First-principles data

rVV10 gives rhombohedral Bi2Se3 (space group R-3m) (-4.5% uniaxial strain along [0001]) a strain energy Es of 6.999 meV per atom and a uniaxial stress (tension positive) of -1.685 GPa.
DFT-HSE06 gives monoclinic ordered PbS0.25Te0.75 (space group C2/m) (-0.75% strain applied along the [010] axis) a theoretical band-gap energy of 1.1 eV.
PET-OMat-S (machine-learned potential) gives orthorhombic TiWSi (space group Pnma) an average volume per atom of 15 Å³/atom.
sX-LDA predicts that wurtzite GaP (space group P63mc) (+1.5% biaxial strain in the (11-20) plane, other dimensions held) has a theoretical band-gap energy of 1.7 eV. Experiment gives GaP (P63mc) a band gap of 2.19 eV (nanostructure, film, 10 K, photoluminescence excitation).
DFT-r2SCAN gives orthorhombic TaMoAuPt (space group Pmmm) (at the lattice parameters of TaMoRhPt) a mean nearest-neighbour distance of 2.769 Å and an average Au-site bond length (12 nearest neighbors) of 2.787 Å.
DFT-PBEsol predicts that monoclinic NaLa2CsTe4 (space group P2/m) (remark: doubtful) has an electron band mass of 0.52 m₀.
vdW-DF2 gives Hf2PtSi2 (space group Immm) a density of states N(E) averaged over approximately EF ± 0.2 eV of 0.550 states/eV per atom.
DFT (LDA) predicts that D022 TaPd3 (space group I4/mmm) has a density of states N(E) averaged over approximately EF ± 0.2 eV of 0.367 states/eV per atom and a ⟨vF⟩ of 5.214 10⁵ m/s.